First-principles data

Q: What does DFT (r2SCAN) give for Sc6SbSe3 in No. 11?
A: The formation energy is -1.3 eV/atom.

Task: estimate the DFT (r2SCAN) result for cobalt iron niobium telluride (Co3FeNbTe4) in No. 8.
Answer: formation energy -0.2 eV/atom

Q: What does hybrid DFT (HSE06) give for BiTeOF7 in No. 2?
A: The formation energy is -2.0 eV/atom.

Q: What does r2SCAN+rVV10 give for La3Cu3Sb4 in I-43d?
A: The formation energy is -1.0 eV/atom.

Task: estimate the DFT (r2SCAN) result for magnesium metavanadate (MgV2O6) in No. 148.
Answer: formation energy -2.6 eV/atom
As measured, MgV2O6 (C2/m) has a formation enthalpy of -2200 kJ/mol (298 K, Kubaschewski's thermochemical tables).

Task: estimate the optB88-vdW result for InRhS3 in R3m.
Answer: formation energy -0.5 eV/atom

Q: What does DFT (r2SCAN) give for Cu2ZnGeO4 in No. 12?
A: The formation energy is -1.3 eV/atom.

Q: What does DFT (r2SCAN) give for rhenium boride (Re3B) in No. 12 (spin-paired calculation)?
A: The formation energy is -0.2 eV/atom.

Task: estimate the hybrid DFT (HSE06) result for cobalt osmium oxide (CoOsO4) in No. 12.
Answer: formation energy -1.1 eV/atom

Q: What does DFT (r2SCAN) give for AlB31N32 in No. 215?
A: The formation energy is -1.3 eV/atom.

Q: What does r2SCAN+rVV10 give for hafnium tin selenide (HfSnSe4) in No. 26?
A: The formation energy is -0.9 eV/atom.

Task: estimate the DFT (r2SCAN) result for MgSc8In22TcS48 in No. 146.
Answer: formation energy -1.1 eV/atom

Q: What does DFT (r2SCAN) give for titanium nickelide (TiNi) in No. 62?
A: The formation energy is -0.4 eV/atom.
In the lab, TiNi (phase not stated) shows a formation enthalpy of -16.05 kcal/mol (298 K).

Q: What does r2SCAN+rVV10 give for rhenium arsenide (Re3As7) in No. 229?
A: The formation energy is -0.1 eV/atom.
When it is measured, the formation enthalpy is -95.395 kJ/mol (single crystal, 298.15 K).

Task: estimate the r2SCAN+rVV10 result for strontium tin arsenide (Sr4Sn5As6) in No. 156.
Answer: formation energy -0.7 eV/atom

Task: estimate the DFT (r2SCAN) result for titanium tin nitride (Ti2SnN) in No. 63.
Answer: formation energy -1.1 eV/atom

Task: estimate the DFT (r2SCAN) result for KMn5Ge3 in P4/nmm.
Answer: formation energy -0.1 eV/atom

Q: What does r2SCAN+rVV10 give for ZnAl2SiN4 in No. 31?
A: The formation energy is -1.4 eV/atom.

Q: What does r2SCAN+U give for trisodium orthovanadate (Na3VO4) in No. 121?
A: The formation energy is -2.3 eV/atom.
Experiment gives Na3VO4 (phase not stated) a formation enthalpy of -1768 kJ/mol, or -2.2904 eV/atom (298 K).

Q: What does DFT (r2SCAN) give for PdCu8Sn3 intermetallic in No. 63?
A: The formation energy is 0.0 eV/atom.

Task: estimate the HSE06+D3 result for ordered CdTe0.5Se0.25S0.25 in No. 82.
Answer: formation energy -0.6 eV/atom

Task: estimate the DFT (r2SCAN) result for potassium copper scandium selenide (KCuSc2Se4) in No. 63.
Answer: formation energy -1.6 eV/atom

Q: What does r2SCAN+rVV10 give for Pd4Pt5Bi intermetallic in No. 139?
A: The formation energy is -0.1 eV/atom.

Task: estimate the DFT (LDA) result for magnesium tantalum carbide (Mg2Ta2C3) in No. 166.
Answer: formation energy -0.3 eV/atom